WC run on Sr2LuBiO6 (space group C2/m) (remark: doubtful: it includes the strain energy of another functional's geometry) finished: formation enthalpy = -2.5 eV/atom
r²SCAN run on Hf₂Ru (space group P3̄m1, no. 164) finished: mean atomic volume = 18 Å3/atom
WC run on CaBi₂S₂O₂ (space group Cm, no. 8) (remark: doubtful: it includes the strain energy of another functional's geometry) finished: energy relative to the composition-weighted average of CaBi₂O₄ and CaBi₂S₄ in their C2/m forms = 115.0 meV per atom
r²SCAN run on AlSb (space group F-43m), -1% biaxial strain in the (111) plane finished: mean atomic volume = 29 Å3/atom [measured: unstrained AlSb (F-43m): volume = 28.86 Å³/atom (diffraction)]
r²SCAN run on TaPd2Ni (space group P4/mmm), -2.4% biaxial strain in the (001) plane finished: lattice strain perpendicular to the (001) planes = 2.587 %
GGA-PBEsol run on Cs3AuSeS (space group R3c) finished: bulk modulus = 16 GPa
r²SCAN run on TiNbMoCo (space group F4̄3m, no. 216) finished: magnetic moment per atom = 0.1 μB per atom
r²SCAN run on WMoRuPt (space group Pmmm, no. 47) finished: electron-phonon resistivity at 300 K = 12 μΩ-cm
GGA-PBEsol run on CaIn₂SiGe (space group C2/m, no. 12) finished: lowest optical phonon frequency at Γ (imaginary shown as negative) = 48.12 cm^-1
r²SCAN run on Na₂S₂O₅ (space group P2₁/m, no. 11) finished: reciprocal of the direction-averaged inverse hole effective mass = 9.231 m₀, highest Gamma-point phonon wavenumber of the calculated cell = 1203 cm^-1
DD-r²SCANH run on low cristobalite (SiO₂), under biaxial strain of +1% in the (110) plane finished: calculated band gap E_g = 10.5 eV [measured: unstrained SiO2 (phase not stated): band gap = 9.0 eV (300 K)]
MACE-MPA-0 (machine-learned potential) run on BaInPdCd (space group R3m, no. 160) finished: formation enthalpy = -0.5 eV/atom
AM05 run on CaCu2AgZn2 (space group P-3m1) finished: electronic DOS in a window of about ±0.2 eV centered on the Fermi energy = 0.377 states/eV per atom
r²SCAN+D3(BJ)-ATM run on Mg2CdTeSe2 (space group P21) finished: direction-averaged optical dielectric constant = 5.116, long-wavelength refractive index n_∞ averaged over polarisation directions = 2.262
HSE run on Lu₂BiSbO₆ (space group R3, no. 146) finished: calculated band gap E_g = 4.4 eV
HSE run on Ru₃RhAl₄ (space group Cmmm, no. 65) finished: electronic DOS in a window of about ±0.2 eV centered on the Fermi energy = 0.319 states/eV per atom
SevenNet-l3i5 (machine-learned potential) run on Sn₂Cd₂SSe₃ (space group R3m, no. 160) finished: mean atomic volume = 25 Å3/atom
GGA-PBEsol run on VNb (space group Fd-3m), on the lattice of TaNb finished: average distance from each atom to its closest neighbor = 2.838 angstrom, mean distance between the vanadium site and the 8 closest atoms = 2.838 angstrom
r²SCAN run on Hg₄ZnSe₂Te₃ (space group Imm2, no. 44) finished: unit-cell parameter a = 4.459 angstrom, b-axis length = 4.482 angstrom, c-axis lattice parameter = 31.56 angstrom, theoretical density = 7.415 g/cm^3, average distance from each atom to its closest neighbor = 2.711 angstrom
optB88-vdW run on CaBiS₂Br (space group C2/m, no. 12) finished: calculated band gap E_g = 1.9 eV
r²SCAN run on Zr₄RuCu (space group Cmmm, no. 65), under biaxial strain of -1% in the (100) plane finished: calculated band gap E_g = 0.0 eV
DFT-LDA run on PdTeSe (space group Pmn2₁, no. 31) finished: formation enthalpy = -0.3 eV/atom
rev-vdW-DF2 run on SiP (space group P3̄m1, no. 164) (remark: without LO-TO splitting) finished: highest optical phonon frequency at Γ = 544 cm^-1 [measured: SiP (Cmc21): highest zone-centre phonon = 554 cm⁻¹ (polarised Raman)]
GGA-PBEsol run on Rb₄HCl₂Br (space group P2/m, no. 10), +1% [100] uniaxial strain finished: mean atomic volume = 35 Å3/atom